Task: estimate the PET-OMat-S (machine-learned potential) result for A-type Y2O3 in P-3m1 (+0.5% biaxial strain in the (0001) plane).
Answer: E(ε) − E(0) 0.578 meV atom⁻¹ and average in-plane stress (tensile positive) 1.320 GPa

Task: estimate the DFT (r2SCAN) result for monoclinic ZrMo3Se3Te5 in Pm (biaxially strained by +0.75% in the (001) plane).
Answer: density of electronic states g(E) within roughly 0.4 eV on either side of the Fermi level 0.429 states/eV per atom

Q: What does SevenNet-l3i5 (machine-learned potential) give for monoclinic ScB3N4 in Cm?
A: The atomic volume is 9 A^3/atom.

Q: What does GW (G0W0@PBE) give for orthorhombic HfSiO4 in Cmmm (biaxially strained by -3% in the (001) plane, cell otherwise fixed)?
A: The calculated minimum direct band gap is 4.046 eV.

Q: What does optB88-vdW give for trigonal Se in P3221 (+2% uniaxial strain along [0001])?
A: The calculated band gap is 0.4 eV.
In the lab, unstrained Se (P3121) shows a band gap of 1.8 eV (0 K).

Q: What does PET-OMat-S (machine-learned potential) give for tetragonal SrTiO3 in I4/mcm (uniaxial strain ε = +3% along [001])?
A: The E(ε) − E(0) is 7.513 meV atom⁻¹ and the axial stress under uniaxial loading (tensile positive) is 6.363 GPa.

Task: estimate the DFT (LDA) result for cubic Na3InF6 in Fm-3m.
Answer: wavenumber of the lowest-lying optical phonon at the Brillouin zone centre (negative if imaginary) -148.1 1/cm

Task: estimate the HSE03 result for rhombohedral PbSc2B2O7 in R32.
Answer: calculated band gap 5.3 eV

Task: estimate the HSE06@PBE result for triclinic BiSbAs2O10 in P-1 (biaxially strained by -2% in the (100) plane).
Answer: calculated band gap 2.6 eV

Task: estimate the HSE06@PBE result for cubic LaAlO3 in Pm-3m (at 2 GPa).
Answer: calculated band gap 5.2 eV
Experiment gives LaAlO3 (R-3c) at ambient pressure a band gap of 5.6 eV (single crystal, optical measurement).

Q: What does PET-OMat-S (machine-learned potential) give for orthorhombic ordered Ta1.5Nb1.5Sn in Pmm2 (uniaxial strain ε = +1% along [100])?
A: The E(ε) − E(0) is 0.963 meV atom⁻¹ and the axial stress under uniaxial loading (tensile positive) is 1.588 GPa.

Task: estimate the DFT-PBEsol result for monoclinic ordered InGa0.5Al0.5O3 in Cm.
Answer: unit cell dimension a 11.22 Å, b-axis length 3.104 Å, unit-cell parameter c 6.661 Å, ρ 6.235 g/cm³, mean nearest-neighbor separation 1.948 Å and conventional unit cell angle β 104.2 degrees